When Ba$_3$Bi$_2$O$_7$ (I4/mmm, #139) (+3% biaxial strain in the (001) plane) is calculated with SCAN+rVV10, the density of states within about 0.4 eV of the Fermi level is 0.148 states/eV per atom. When SnC$_9$Si$_2$ (P$\bar{4}$m2, #115) is calculated with r2SCAN-L, the density of states within about 0.4 eV of the Fermi level is 0.048 states/eV per atom. When NbMo$_3$S$_8$ (Imm2, #44) is calculated with rVV10, the density of states within about 0.4 eV of the Fermi level is 0.307 states/eV per atom. When Pb3ZnHg2Te6 (Cmmm) is calculated with vdW-DF3-opt2, the density of states within about 0.4 eV of the Fermi level is 0.358 states/eV per atom. We ran r2SCAN+rVV10 on WCo4NiSi9 (R3m) and found that its density of states within about 0.4 eV of the Fermi level is 0.304 states/eV per atom. We ran r2SCAN meta-GGA on tetragonal spinel ZnV$_2$O$_4$ (+2% biaxial strain in the (100) plane) and found that its density of states within about 0.4 eV of the Fermi level is 0.460 states/eV per atom and its largest spin moment on one atom is 1.763 μB. Experiment gives unstrained ZnV2O4 (I41/amd) an ordered moment of 0.65 μB (for V, 1.8 K, neutron powder diffraction). When Cu$_9$In$_2$Ge (P4/mmm, #123) is calculated with BEEF-vdW, the density of states within about 0.4 eV of the Fermi level is 0.326 states/eV per atom. We ran GGA-PBEsol on CoPt3 (C2/m) (spins up-up-down-down) and found that its density of states within about 0.4 eV of the Fermi level is 1.489 states/eV per atom, its largest spin moment on one atom is 1.759 μB and its energy relative to the parallel start is 207.5 meV per Co atom. Experiment gives CoPt3 (L1_2 ordered, Pm-3m) an ordered moment of 1.64 μB (for Co, bulk, chemically ordered, polarized neutron scattering). When TiPtS4 (I41md) is calculated with r2SCAN meta-GGA, the density of states within about 0.4 eV of the Fermi level is 0.450 states/eV per atom. When B2 cobalt monosilicide (spins ferromagnetic) is calculated with WC, the density of states within about 0.4 eV of the Fermi level is 0.683 states/eV per atom, the spin polarisation near the Fermi level is -39.14 % and the largest spin moment on one atom is 0.537 μB. We ran GGA-PBEsol on CaFeNiSi$_2$ (C2, #5) and found that its density of states within about 0.4 eV of the Fermi level is 0.611 states/eV per atom and its energy relative to the I-4m2 order is 1.533 meV/atom. We ran HSE12s on Co$_2$PdPtMn$_8$ (C2/m, #12) (on the lattice of Co2PdPtNi8) and found that its density of states within about 0.4 eV of the Fermi level is 0.442 states/eV per atom, its spin polarisation near the Fermi level is -55.86 % and its largest spin moment on one atom is 3.870 μB. We ran AM05+SOC on neptunium trihydride (NpH$_3$) (P$\bar{3}$m1, #164) and found that its density of states within about 0.4 eV of the Fermi level is 1.055 states/eV per atom, its largest spin moment on one atom is 3.090 μB and its largest orbital moment on one atom, in size is 2.962 μB. We ran rev-vdW-DF2 on GePbC$_2$ (P3m1, #156) and found that its density of states within about 0.4 eV of the Fermi level is 0.131 states/eV per atom. We ran r2SCAN meta-GGA on FeAl$_5$ (P$\bar{6}$2m, #189) (spins alternating (10-10) planes) and found that its density of states within about 0.4 eV of the Fermi level is 0.393 states/eV per atom, its largest spin moment on one atom is 1.884 μB and its energy relative to the ferromagnetic start is -21.73 meV per Fe atom. We ran DFT-LDA on FeIr6Al (P4/mmm) (spins parallel) and found that its density of states within about 0.4 eV of the Fermi level is 0.948 states/eV per atom, its spin polarisation near the Fermi level is 15.65 % and its largest spin moment on one atom is 1.916 μB. When HgFe (P4/mmm) (on the lattice of PtFe) is calculated with LAK, the density of states within about 0.4 eV of the Fermi level is 0.882 states/eV per atom and the largest spin moment on one atom is 2.911 μB. When Ni$_{11}$Si$_5$ (Pm$\bar{3}$m, #221) is calculated with r2SCAN meta-GGA, the density of states within about 0.4 eV of the Fermi level is 0.560 states/eV per atom, the elastic constant C11 is 228.3 GPa, the elastic constant C12 is 228.6 GPa and the elastic constant C44 is 131.1 GPa. We ran rMS-RPBEl on TaNbAu$_8$Ag$_2$ (P4/mmm, #123) (+1.5% uniaxial strain along [001]) and found that its density of states within about 0.4 eV of the Fermi level is 0.454 states/eV per atom. When NbMnAl (P6$_3$/mmc, #194) (spins ferromagnetic) is calculated with GGA-PBEsol, the density of states within about 0.4 eV of the Fermi level is 0.750 states/eV per atom, the spin polarisation near the Fermi level is -24.68 % and the largest spin moment on one atom is 2.289 μB. When Ta$_2$Cr$_2$AlC$_3$ (P6$_3$/mmc, #194) (+1% biaxial strain in the (0001) plane, other dimensions held) is calculated with MGGAC, the density of states within about 0.4 eV of the Fermi level is 0.238 states/eV per atom, the spin polarisation near the Fermi level is -14.75 % and the largest spin moment on one atom is 1.959 μB. We ran HISS on La$_2$Lu$_2$SiGeO (Cmcm, #63) and found that its density of states within about 0.4 eV of the Fermi level is 0.581 states/eV per atom. We ran SOGGA on AuPbAs (P213) and found that its density of states within about 0.4 eV of the Fermi level is 0.455 states/eV per atom. When Nb$_5$B$_6$ (Cmmm, #65) (+1% uniaxial strain along [010]) is calculated with GGA-PBEsol, the density of states within about 0.4 eV of the Fermi level is 0.290 states/eV per atom, the energy relative to the unstrained cell is 1.573 meV/atom and the uniaxial stress, positive in tension is 4.829 GPa. We ran r2SCAN meta-GGA on Pd$_8$Ge$_2$Bi (C2/m, #12) and found that its density of states within about 0.4 eV of the Fermi level is 0.387 states/eV per atom. We ran GGA-PBEsol on TiCoSi (Pnma, #62) (+2% uniaxial strain along [100]) and found that its density of states within about 0.4 eV of the Fermi level is 0.762 states/eV per atom, its energy relative to the unstrained cell is 3.389 meV/atom and its uniaxial stress, positive in tension is 4.622 GPa. When C$_8$H$_4$As$_2$ (P2$_1$/c, #14) (at 4.5 GPa) is calculated with DFT-LDA (remark: doubtful), the density of states within about 0.4 eV of the Fermi level is 0.053 states/eV per atom. When IrCu$_{11}$ (C2/m, #12) is calculated with HSE06 hybrid DFT, the density of states within about 0.4 eV of the Fermi level is 0.261 states/eV per atom. When Zr$_4$Ta$_4$SiGe$_3$ (Pm, #6) is calculated with vdW-DF2, the density of states within about 0.4 eV of the Fermi level is 0.558 states/eV per atom. When Fe$_2$Rh$_8$Zn$_2$SnPb$_3$ (I4/mmm, #139) is calculated with r2SCAN meta-GGA, the density of states within about 0.4 eV of the Fermi level is 0.489 states/eV per atom, the spin polarisation near the Fermi level is -42.66 % and the largest spin moment on one atom is 3.418 μB. When Cu$_2$Co$_2$Al$_7$ (C2/m, #12) is calculated with GGA-PBEsol, the density of states within about 0.4 eV of the Fermi level is 0.350 states/eV per atom. When AuInF$_5$ (P4/n, #85) is calculated with r2SCAN-L (remark: doubtful: differences from other cells or methods may come from unequal k-meshes, smearings or other settings), the density of states within about 0.4 eV of the Fermi level is 0.256 states/eV per atom.